First-principles data

With r2SCAN meta-GGA, we obtain for CdAlBiTe (space group Pmm2, no. 25) a computed band gap Eg of 0.00 eV. Calculations on Sr3RhSn3 (space group C2/m, no. 12) with r2SCAN meta-GGA yield a volume of 30.4 Å³ per atom. With r2SCAN+rVV10, we obtain for the Hg7Cd24AuTe32(001) surface (space group P-42m, no. 111) a surface energy per unit area of 0.46 J m⁻². Calculations on Mn2As (space group P4/nmm, no. 129) with r2SCAN meta-GGA yield a volume of 15.7 Å³ per atom. Experimentally, Mn2As (P4/nmm) has a volume of 14.86 Å³/atom (diffraction).